Computed values

When orthorhombic tantalum monoboride [#63] is calculated with PBEsol, Reuss's bound at 300 K, the PBEsol-calculated K_Reuss at room temperature is 294 GPa. In experiments on it, the bulk modulus is 302 GPa (compression measurement).
When AcPdSn [Imm2] is calculated with PBEsol, Reuss's bound at 300 K, the PBEsol-calculated K_Reuss at room temperature is 65.4 GPa.
We ran PBEsol, Reuss's bound at 300 K on tetragonal Ho-Cu-Ag-In compound HoCuAgIn [#129] and found that its PBEsol-calculated K_Reuss at room temperature is 90 GPa.
We ran PBEsol, Reuss's bound at 300 K on Th4Os3 [I-43d] and found that its PBEsol-calculated K_Reuss at room temperature is 113.9 GPa.
We ran PBEsol, Reuss's bound at 300 K on Sc2Ni4PbSn [P4/mmm] and found that its PBEsol-calculated K_Reuss at room temperature is 127 GPa.
We ran PBEsol, Reuss's bound at 300 K on cubic Li-Rh-Hg compound Li3RhHg4 [#229] and found that its PBEsol-calculated K_Reuss at room temperature is 68.5 GPa.
When cubic Zr-Ir-Bi compound ZrIrBi [#216] is calculated with PBEsol, Reuss's bound at 300 K, the PBEsol-calculated K_Reuss at room temperature is 144 GPa.
When orthorhombic lithium tungsten oxide LiW2O6 [#71] is calculated with PBEsol, Reuss's bound at 300 K, the PBEsol-calculated K_Reuss at room temperature is 107.4 GPa.
When rhombohedral CN2TaZr2 [#160] is calculated with PBEsol, Reuss's bound at 300 K, the PBEsol-calculated K_Reuss at room temperature is 269 GPa.
When monoclinic sodium silver bismuth sulfide NaAgBi2S4 [#12] is calculated with PBEsol, Reuss's bound at 300 K, the PBEsol-calculated K_Reuss at room temperature is 49.8 GPa.
When YRu2B2 [Fddd] is calculated with PBEsol, Reuss's bound at 300 K, the PBEsol-calculated K_Reuss at room temperature is 186.7 GPa.
We ran PBEsol, Reuss's bound at 300 K on NiH [P63/mmc] and found that its PBEsol-calculated K_Reuss at room temperature is 197 GPa. In the lab, NiH (gamma2, fcc metal lattice with octahedral H (rocksalt), Fm-3m) shows a bulk modulus of 191 GPa (powder, 300 K, x-ray diffraction equation of state).
We ran PBEsol, Reuss's bound at 300 K on orthorhombic Dy-Pt-Ga compound DyPtGa [#62] and found that its PBEsol-calculated K_Reuss at room temperature is 119.9 GPa.
When rhombohedral ordered Zr0.5Ti0.5N [#166] is calculated with PBEsol, Reuss's bound at 300 K, the PBEsol-calculated K_Reuss at room temperature is 265.3 GPa.
When orthorhombic aluminium tetraoxycarbide [#36] is calculated with PBEsol, Reuss's bound at 300 K, the PBEsol-calculated K_Reuss at room temperature is 123.1 GPa.
We ran PBEsol, Reuss's bound at 300 K on tetragonal Na-Tb-Tl-Pb compound NaTbTl4Pb2 [#139] and found that its PBEsol-calculated K_Reuss at room temperature is 39.9 GPa.
When zircon-type thorium orthogermanate is calculated with PBEsol, Reuss's bound at 300 K, the PBEsol-calculated K_Reuss at room temperature is 160 GPa. In experiments on ThGeO4 (I41/amd), the bulk modulus is 184 GPa (zircon, 300 K, high-pressure powder x-ray diffraction).
We ran PBEsol, Reuss's bound at 300 K on trigonal zirconium aluminum carbide ZrAl4C4 [#164] and found that its PBEsol-calculated K_Reuss at room temperature is 175 GPa.
When rhombohedral promethium indium telluride PmInTe2 [#166] is calculated with PBEsol, Reuss's bound at 300 K, the PBEsol-calculated K_Reuss at room temperature is 29 GPa.
We ran PBEsol, Reuss's bound at 300 K on hexagonal vanadium nickel phosphide VNiP [#189] and found that its PBEsol-calculated K_Reuss at room temperature is 223.9 GPa.
We ran PBEsol, Reuss's bound at 300 K on rhombohedral dysprosium orthoborate [#167] and found that its PBEsol-calculated K_Reuss at room temperature is 142 GPa.
When tetragonal gadolinium iridium boride GdIr4B4 [#86] is calculated with PBEsol, Reuss's bound at 300 K, the PBEsol-calculated K_Reuss at room temperature is 243.1 GPa.
We ran PBEsol, Reuss's bound at 300 K on AlC2Zr3 MAX phase and found that its PBEsol-calculated K_Reuss at room temperature is 145.7 GPa.
We ran PBEsol, Reuss's bound at 300 K on monoclinic niobium diphosphide [#12] and found that its PBEsol-calculated K_Reuss at room temperature is 161 GPa.